compound  space group  case  theory  remark  result  expt.
hexagonal FeGa₂Al₆  P-62m, No. 189  spins up-up-down  DFT (PBEsol)  -  near-Fermi-level density of states (DOS, window half-width ≈ 0.4 eV) 0.340 states/eV per atom; spin polarisation near the Fermi level 0.10 %; maximum spin magnetic moment on a single atom 0.469 μB; energy referenced to the calculation started from parallel spins -2.967 meV per Fe atom  -
K2Ge2H4ICl  Pm  -  SevenNet-l3i5+D3(BJ) (machine-learned potential)  doubtful: it relaxed to a cell whose proportions differ from the given one's by over 8%  incompressibility 14 GPa  -
cubic Fe₂MnPd  Fm-3m, No. 225  at 5 GPa  DFT (PBEsol)  -  Fermi velocity averaged over the Fermi surface 1.774 10⁵ m/s; maximum spin magnetic moment on a single atom 2.605 μB  -
wurtz-kesterite Ag₂ZnSiS₄  -  +3% uniaxial strain along [010]  HSE06 hybrid DFT  -  average electron effective mass 0.23 m_0  -
orthorhombic PbHgSe₂  Pmc2₁, No. 26  -  r2SCAN meta-GGA  -  calculated minimum vertical band gap 1.338 eV  -
Hf4FeCuP2  Pm  -  HSE06 hybrid DFT  -  calculated VBM–CBM gap 0.00 eV  -
monoclinic YIn₄  P2₁/m, No. 11  -  optB86b-vdW  -  calculated VBM–CBM gap 0.00 eV  -
Pb3CdSSe3  Imm2  +1% uniaxial strain along [100]  r²SCAN+rVV10  -  maximum distance from S to its first-shell neighbors 2.926 Å; mean lateral strain ε_lat -0.247 %  -
YHf2NbO8  I-4m2  -  HSE06 hybrid DFT  -  ΔHf -3.16 eV per atom  -
tetragonal SrTaNO₂  P4mm, No. 99  -  SevenNet-l3i5 (machine-learned potential)  -  elastic stiffness coefficient c44 82.85 GPa; Hill-averaged Poisson ratio 0.264; aggregate compressional wave velocity VP 5.549 km s⁻¹; aggregate shear-wave velocity VS 3.143 km s⁻¹; ΘD (elastic) 434.6 K  -
Ta4CoW5  P4/mmm  on the lattice of Ta4NbW5  PBEsol+DMFT  -  largest persistent d-electron local moment in the paramagnet 1.079 μB; max. instantaneous d moment 1.706 μB; quasiparticle mass enhancement 1.963  -
hexagonal Hf₄CdC₃  P6₃/mmc, No. 194  -  DFT (PBEsol)  -  ΔHf -0.85 eV per atom  -
tetragonal Hf₂PdAs₄  P-4m2, No. 115  +0.75% shear strain between [110] and [001]  DFT (PBEsol)  -  near-Fermi-level density of states (DOS, window half-width ≈ 0.2 eV) 0.333 states/eV per atom; strain-induced change in total energy 0.205 meV per atom; shear stress component 0.487 GPa  -
trigonal Pt₂ZnIn₂  P-3m1, No. 164  at 8 GPa  r²SCAN+SOC  -  average volume per atom 17.6 Å^3/atom  -
cubic CmPd₃  Pm-3m, No. 221  -  HSE12s  -  calculated VBM–CBM gap 0.00 eV  -
cubic TiGa₃  Pm-3m, No. 221  -  MACE-MPA-0 (machine-learned potential)  -  average volume per atom 15.7 Å^3/atom  TiGa3 (I4/mmm): volume 15.75 Å³/atom (diffraction)